1. Ca2AlSbO6 [P21/c], (001) surface: r2SCAN meta-GGA surface energy 1.50 J/m2
2. TaZn3 [Pm-3m], (311) surface: r2SCAN meta-GGA work function 4.14 eV
3. (110) LiCuPo surface [F-43m]: r2SCAN meta-GGA ionization potential 4.00 eV
4. LiLuTiO4 [Pnma]: r2SCAN meta-GGA theoretical least direct gap 2.65 eV
5. Bi2Te3-type indium(III) telluride [R-3m]: optB86b-vdW volume 30.6 Å³/atom [experiment: In2Te3 (F-43m): volume 35.18 Å³/atom (diffraction)]
6. LuCuZnAs2 [P3m1]: r2SCAN meta-GGA bulk modulus 90 GPa
7. Ta2MoN3 [P-62m]: r2SCAN meta-GGA density 13.10 g/cm³, cohesive energy 7.01 eV/atom, states at Fermi level 0.465 per eV per atom
8. Ba4YN3 [R-3m]: r2SCAN meta-GGA formation energy -0.83 eV/atom
9. Tl3Ir5Te10 [C2/m]: r2SCAN meta-GGA volume 29.4 Å³/atom
10. ScSnS3 [P3112]: r2SCAN meta-GGA bulk modulus 43 GPa
11. BaLa2Si2S2 [R-3m]: r2SCAN meta-GGA theoretical band gap 0.00 eV
12. AuS [P21/c], temperature: 300: r²SCAN+rVV10 lattice thermal conductivity in its best direction at 300 K by the Boltzmann equation in r2SCAN 12.60 W/(m K), mean lattice thermal conductivity with one isotope of each element at 300 K by the Boltzmann equation in r2SCAN 11.05 W/(m K), share of the heat-carrying phonons' scattering that is by four-phonon collisions at 300 K by the Boltzmann equation in r2SCAN 10.0 %, free path beyond which half of the heat is carried at 300 K by the Boltzmann equation in r2SCAN 58.9 nm, lattice thermal conductivity along a at 300 K by the Boltzmann equation in r2SCAN 12.60 W/(m K), lattice thermal conductivity along b at 300 K by the Boltzmann equation in r2SCAN 8.83 W/(m K)
13. (C2H6)(CH4)(HCl)2(PBrF2) [P1]: r²SCAN+rVV10 shear modulus 3 GPa, Young's modulus 7 GPa
14. Fe2OsAl2Si3 [P-1]: r2SCAN meta-GGA bulk modulus 192 GPa
15. (100) TiRuO4 surface [Cmmm]: r2SCAN meta-GGA work function 5.73 eV
16. (100) CdTeSe surface [P213]: r2SCAN meta-GGA ionization potential 4.99 eV
17. LiBe2BO4 [Pc]: r²SCANh magnetic moment 0.00 μB/atom
18. CsYCoS3 [Cmcm]: PBEsol+U highest vibration at Γ, without the longitudinal shift 330 cm⁻¹, frequency of the strongest infrared line 209 cm⁻¹, share of the strongest infrared line in the strength of all 31 %, strength of the strongest infrared line 640 km/mol per formula unit, strength per volume of all the infrared lines 13.07 km/mol per Å³
19. SrThTa2O8 [P2]: r2SCAN meta-GGA magnetic moment 0.00 μB/atom
20. Cu2InAlSe4 [I-4]: DD-RSH-CAM with spin-orbit coupling theoretical excess of the least direct gap over the band gap by DD-RSH-CAM 0.00 eV
21. RaTiS3 [P63/mmc]: G0W0 from HSE06 with spin-orbit coupling inversion energy by G0W0 (negative if inverted) 0.55 eV, margin of the class by G0W0 0.55 eV
22. pyrite-type manganese ditelluride: r²SCAN+rVV10 shear modulus 29 GPa, Young's modulus 71 GPa
23. Pd2P3S [C2/c]: r²SCAN+rVV10 shear modulus 36 GPa, Young's modulus 96 GPa
24. Rb4La2BiSbF16 [P1]: GGA-PBEsol formation energy -3.12 eV/atom
25. Fe4Ni3 [P-1]: Meep, on r²SCAN contrast of the mask's dense lines 94.1 %, mask's difference in best focus between two pitches 12.5 nm
26. InGa3Al2 [P4/mmm], start: r²SCAN: G0W0 from r²SCAN lifetime of electrons at 2 eV by G0W0 15.1 fs, inelastic mean free path of electrons at 2 eV by G0W0 22.5 nm, lifetime of holes at 2 eV by G0W0 10.7 fs, inelastic mean free path of holes at 2 eV by G0W0 14.6 nm, inelastic mean free path of electrons at 5 eV by G0W0 4.4 nm
27. Zn3BeTe4 [P-43m]: r2SCAN meta-GGA magnetic moment 0.00 μB/atom
28. ordered Rb0.5Na0.5AlC2N4 [P21212]: r2SCAN meta-GGA density 2.78 g/cm³, energy above competing phases 40 meV/atom, cohesive energy 5.43 eV/atom
29. ScBeSi [P63/mmc], spin-orbit: if heavy: phonons alone in r²SCAN, at 300 K phonon-limited resistivity at 300 K 14.35 μΩ cm, mean free path of electrons at 300 K in r2SCAN, with any correction for spin-orbit coupling 9.5 nm
30. CuTe3 [Im-3m]: r²SCAN+rVV10 density 7.03 g/cm³, energy above competing phases 163 meV/atom, cohesive energy 2.78 eV/atom, states at Fermi level 0.57 per eV per atom
31. LiSrO [P4/nmm]: r2SCAN meta-GGA volume 18.2 Å³/atom
32. Pb3Sn [Pm-3m]: r²SCAN+rVV10 shear modulus 13 GPa, Young's modulus 35 GPa